Task: estimate the PET-OMAD-S (machine-learned potential) result for TiHf2N3 (I4/mmm) (remark: without LO-TO splitting).
Answer: ω_max(Γ) 636 1/cm

Task: estimate the DFT (r2SCAN) result for fluorite-type LaH2 (Fm-3m) (+0.5% biaxial strain in the (001) plane) (remark: without LO-TO splitting).
Answer: ω_max(Γ) 958 1/cm

Q: What does DFT (PBEsol) give for Li3As (P63/mmc) (+3% uniaxial strain along [0001]) (remark: without LO-TO splitting)?
A: The ω_max(Γ) is 440 1/cm.

Q: What does DFT (PBEsol) give for δ′-Ti2N (I41/amd) (remark: without LO-TO splitting)?
A: The ω_max(Γ) is 653 1/cm.

Q: What does DFT (PBEsol) give for VSi3 (I4/mmm) (remark: without LO-TO splitting)?
A: The ω_max(Γ) is 342 1/cm.

Task: estimate the DFT (PBEsol) result for L21 InCu2Y (remark: without LO-TO splitting).
Answer: ω_max(Γ) 192 1/cm

Q: What does DFT (PBEsol) give for Al3Pt2 (P-3m1) (remark: without LO-TO splitting)?
A: The ω_max(Γ) is 357 1/cm.

Task: estimate the DFT (LDA) result for KI (Fm-3m) (remark: without LO-TO splitting).
Answer: ω_max(Γ) 115 1/cm
When KI (Fm-3m) is measured, the highest zone-centre phonon is 101 cm⁻¹ (film, far-infrared transmission).